r²SCAN+rVV10 run on monoclinic Hg3 I1 O1 [C2/m] finished: volume = 28.3 Å³ per atom
HSE run on orthorhombic lithium metagermanate (Li2GeO3) [Cmc2_1] finished: calculated least direct gap = 5.73 eV [expt.: optical gap 6.0 eV]
r²SCAN run on V2RuSi [F-43m] finished: width of the hyperbolic range of photon energy = 0.00 eV, chroma C* = 2, lightness L* = 80, redness a* = 0.00, yellowness b* = -2, least plasma energy over polarisations = 3.34 eV
r²SCAN+rVV10 run on K4AgPbBi2 [Pma2] finished: spin polarisation of the current, negative for the minority spin = 0.0 %, root-mean-square Fermi velocity = 6.39 10⁵ m/s, lowest plasma frequency of any direction = 0.22 eV, resistivity times mean free path = 103.2 10⁻¹⁶ Ω m², resistivity times mean free path, along the best axis = 46.5 10⁻¹⁶ Ω m², highest plasma frequency = 3.28 eV
r²SCAN run on cubic C4 Hf3 Nb1 [Pm-3m] finished: density = 11.56 g/cm³, energy above competing phases = 2 meV/atom, cohesive energy = 7.98 eV/atom, states at Fermi level = 0.19 per eV per atom
r²SCAN run on rhombohedral lead metastannate (PbSnO3) [R3c] finished: lowest optical vibration = 56 cm⁻¹, width of negative permittivity between 30 and 330 cm⁻¹ = 128 cm⁻¹
r²SCAN run on tetragonal Au2 Ba1 Si2 [I4/mmm] finished: density = 9.14 g/cm³, energy above competing phases = 59 meV/atom, cohesive energy = 4.10 eV/atom, states at Fermi level = 0.36 per eV per atom
r²SCAN+rVV10, from the optical spectrum run on orthorhombic Cl1 Rb1 Tl1 [Cmcm] finished: plasma energy of the free electrons = 4.07 eV
DD-r²SCANH with spin-orbit coupling run on CsWAsO6 [P3] finished: calculated band gap = 4.70 eV
G0W0 from r²SCAN (with r²SCAN's spin-orbit coupling added) run on rhombohedral As1 Ca2 Cl1 [R-3m] finished: calculated least direct gap by G0W0 with spin-orbit coupling = 2.60 eV, calculated excess of the least direct gap over the band gap by G0W0 with spin-orbit coupling = 0.00 eV
Boltzmann equation in PET-MAD, on a structure that the potential relaxed and DFT didn't run on rhombohedral Ca2 Co1 O6 Ta1 [R-3], temperature: 300 finished: mean lattice thermal conductivity at 300 K by the Boltzmann equation in a learned potential = 3.22 W/(m K), lattice thermal conductivity in its best direction at 300 K by the Boltzmann equation in a learned potential = 3.27 W/(m K), lattice thermal conductivity in its worst direction at 300 K by the Boltzmann equation in a learned potential = 3.11 W/(m K), ratio of the best direction's lattice thermal conductivity to the worst's at 300 K by the Boltzmann equation in a learned potential = 1.05, mean lattice thermal conductivity with one isotope of each element at 300 K by the Boltzmann equation in a learned potential = 3.23 W/(m K), mean width of the phonons, as a share of their frequency, at 300 K by the Boltzmann equation in a learned potential = 3.0 %
GGA-PBEsol run on ThCr2Si2-type BaRu2As2 finished: logarithmic mean energy of the phonons that couple = 13.7 meV, product of λ and the phonons' mean square energy = 70 meV²
HSE run on tetragonal lead bismuth niobate (PbBi2Nb2O9) [I4/mmm] finished: calculated least direct gap = 3.53 eV
r²SCAN+rVV10 run on tetragonal Cu3 Nb1 S2 Se2 [P-42m] finished: net magnetic moment = 0.00 μB per atom
r²SCAN+rVV10 run on ZrTiSb [I4/mmm] finished: formation energy = -0.75 eV per atom
HSE run on cubic cesium lead trifluoride [Pm-3m] finished: calculated least direct gap = 3.71 eV
r²SCAN+rVV10 run on tetragonal Ag1 I5 Pd1 Rb2 [P4/mmm] finished: net magnetic moment = 0.00 μB per atom
r²SCAN+rVV10 run on monoclinic Cl8 Th1 Zr1 [C2] finished: calculated band gap = 3.17 eV
r²SCAN run on hexagonal Ni1 Si1 Ta1 [P-62m] finished: volume = 13.3 Å³ per atom
r²SCAN run on cubic Sc3 Tc1 [Fm-3m] finished: net magnetic moment = 0.00 μB per atom
GGA-PBEsol run on NaVSb2 [P-6m2] finished: net magnetic moment = 0.00 μB per atom
GGA-PBE run on orthorhombic Hf1 P1 Tc1 [Pnma] finished: net magnetic moment = 0.00 μB per atom
r²SCAN+rVV10 run on monoclinic Ba2 Cr1 F2 O4 [C2] finished: net magnetic moment = 0.00 μB per atom
HSE run on tetragonal Cl1 O4 Pa1 Pb2 [P4/mmm] finished: calculated least direct gap = 3.43 eV